Computed values

3C-Ag | DFT-r2SCAN | volume: 17 Å³/atom [experiment: volume = 16.87 Å³/atom (diffraction)]
Ge7Si5 (space group No. 8) | GFN1-xTB (tight binding) | volume: 23 Å³/atom
MnP-type PdGe (space group Pnma), -0.5% uniaxial strain along [100] | DFT-PBE | volume: 17 Å³/atom [experiment: unstrained PdGe (Pnma): volume = 15.75 Å³/atom (diffraction)]
MgHfTiO5 (space group No. 38) | DFT-PBEsol | volume: 12 Å³/atom
CO2 (space group Pccn) | DFT-PBEsol | volume: 8 Å³/atom [experiment: CO2 (Pa-3): volume = 14.82 Å³/atom (150 K, diffraction)]
chalcopyrite CuInSe2 (space group No. 122) | PET-OMAD-S (machine-learned potential) | volume: 24 Å³/atom [experiment: volume = 24.26 Å³/atom (diffraction)]
ordered Zr0.5Ti0.5C (space group No. 123) | PET-OMAD-S (machine-learned potential) | volume: 11 Å³/atom
SiO2 (space group No. 15) | DFT-PBEsol | volume: 13 Å³/atom [experiment: volume = 17.22 Å³/atom (diffraction)]
Li2PbSn (space group No. 123), +3% axial strain in the [110] direction | MACE-MPA-0 (machine-learned potential) | volume: 22 Å³/atom
K2NiF4-type Ba2ZrO4 | SCAN | volume: 17 Å³/atom [experiment: volume = 17.16 Å³/atom (diffraction)]
Ba2CoWO6 (space group No. 225), -0.75% equibiaxial strain in (001) | PET-OMat-S (machine-learned potential) | volume: 14 Å³/atom [experiment: unstrained Ba2CoWO6 (Fm-3m): volume = 13.33 Å³/atom (diffraction)]
Ga5AlP6 (space group No. 6), +1.5% equibiaxial strain in (001) | GFN1-xTB (tight binding) | volume: 23 Å³/atom
Cd2STe (space group P3m1) | PET-OMat-S (machine-learned potential) | volume: 31 Å³/atom
HfCo6Ge4Si2 (space group P-6m2) | AM05 | volume: 12 Å³/atom
MnCo2Pd5 (space group No. 6) | MACE-MPA-0 (machine-learned potential) | volume: 14 Å³/atom
KMg2Ga (space group F-43m) | rVV10 | volume: 27 Å³/atom
HfZr2TiO8 (space group No. 82) | MACE-MPA-0+D3(BJ) (machine-learned potential) | volume: 11 Å³/atom
BaSrTi2O6 (space group No. 8), +3% equibiaxial strain in (001) | DFT-r2SCAN | volume: 13 Å³/atom
HfSnS4 (space group Cmmm), -2.4% biaxial strain in the (001) plane | DFT-r2SCAN | volume: 22 Å³/atom
C54 TiSi2 (space group Fddd), at 5 GPa | PET-OMat-S (machine-learned potential) | volume: 14 Å³/atom [experiment: TiSi2 (Fddd) at ambient pressure: volume = 14.14 Å³/atom (diffraction)]
InCu3O2 (space group R-3m) | DFT-PBE | volume: 17 Å³/atom
BaPbN2C2S2Cl2 (space group Pm), -0.8% uniaxial strain along [010] | WC | volume: 21 Å³/atom
LiCu4PAs2 (space group No. 123) | PET-OMAD-S (machine-learned potential) | volume: 19 Å³/atom
CoF2 (space group P42/mnm) | PET-OMat-S (machine-learned potential) | volume: 12 Å³/atom [experiment: volume = 11.69 Å³/atom (diffraction)]